Simulation summary

formula; symmetry; method; average volume per atom [Å^3/atom]; measured
TiPdAl; Cmcm; PBE; 15.9; -
low-temperature orthorhombic NaCN; Pmmn; HSE06; 16.2; -
ScIn2I7; P1; r2SCAN+rVV10; 44.5; -
Na3Co3Te2O12; P-1; r2SCAN+rVV10; 10.4; -
LaRe4Sb12; Im-3; r²SCAN; 25.1; -
TaOs3; Pm-3m; PBE; 15.2; -
NaCuO2; P4/mmm; PBE; 11.9; NaCuO2 (C2/m): volume 11.44 Å³/atom (diffraction)
Y3Au2; R-3; r²SCAN; 25.9; Y3Au2 (P4/mbm): volume 25.38 Å³/atom (293 K, diffraction)
Rb2WO4; Cmcm; PBE; 23.0; Rb2WO4 (C2/m): volume 20.38 Å³/atom (diffraction)
MoNiP8; P-31c; PBE; 14.9; volume 14.63 Å³/atom (diffraction)
AlMoO3; R32; r2SCAN+U; 10.3; -
Pd5Bi4; Pmm2; r²SCAN; 21.6; -
NiThI6; R3; r2SCAN+rVV10; 39.2; -
Mn4Pd9O26; P2/m; r2SCAN+U; 11.5; -
K8Ni2Se2Cl7; I4/mmm; PBE; 26.2; -
PbPdTe; P2_13; r2SCAN+rVV10; 24.6; -
SrPdSi; P2_13; PBE; 23.5; -
Tl4Mn3Se5; Cm; r2SCAN+rVV10; 27.7; -
RbFe(CN)3; R3m; r²SCAN; 15.4; -
NdPdSb2; P4/nmm; r2SCAN+rVV10; 24.6; volume 23.91 Å³/atom (diffraction)
NaYSe2; C2/m; r²SCAN; 25.2; -
Ba2TiSiO6; P2_1/m; r2SCAN+U; 17.0; -
CdZnI4; Pm; r2SCAN+rVV10; 35.7; -
NaBiHf2O6; R3; HSE06; 13.8; -